Simulation summary

anatase TiO2 (space group I41/amd) by PET-OMAD-S (machine-learned potential) -> volume 11 Å³/atom [measured: volume = 11.35 Å³/atom (298 K, diffraction)]
ordered Zr0.5Hf0.5O2 (space group P-4m2) by DFT (PBE) -> volume 11 Å³/atom
nickeline (NiAs) (space group P63/mmc), -3% biaxial strain in the (0001) plane by DFT (PBEsol) -> volume 14 Å³/atom [measured: unstrained NiAs (P63/mmc): volume = 14.07 Å³/atom (diffraction)]
GaAlP2 (space group P-4m2), +1.5% uniaxial strain along [001] by DFT (PBEsol) -> volume 20 Å³/atom
LiAuRe2O8 (space group I-4) by DFT (PBEsol) -> volume 13 Å³/atom
marcasite-type RuAs2 (space group Pnnm) by WC -> volume 17 Å³/atom [measured: volume = 16.61 Å³/atom (diffraction)]
Sn3GeTe3Se (space group R3m) by DFT (r2SCAN) -> volume 31 Å³/atom
Ni3Fe (space group I4/mmm) by MEAM (force field) -> volume 11 Å³/atom [measured: Ni3Fe (Pm-3m): volume = 11.14 Å³/atom (diffraction)]
trigonal Te (space group P3221) by DFT (r2SCAN) -> volume 36 Å³/atom [measured: volume = 34.00 Å³/atom (diffraction)]
TaNbV (space group Imma) by DFT (PBE) -> volume 17 Å³/atom
W2N (space group P-31m) by DFT (PBEsol) -> volume 12 Å³/atom
HfSi5C3Ge3 (space group Pm) by PET-OMat-S (machine-learned potential) -> volume 16 Å³/atom
Pt3Cd (space group Pm-3m) by DFT (PBE) -> volume 16 Å³/atom
Mo2N (space group R-3m), uniaxially strained by +0.75% along [0001] by DFT (PBEsol) -> volume 12 Å³/atom [measured: unstrained Mo2N (I41/amd): volume = 11.76 Å³/atom (diffraction)]
ZrTiN2 (space group P4/mmm), at 3 GPa by DFT (r2SCAN) -> volume 11 Å³/atom
HfZr2TiO8 (space group Pm) by PET-MAD-S 1.6 (machine-learned potential) -> volume 20 Å³/atom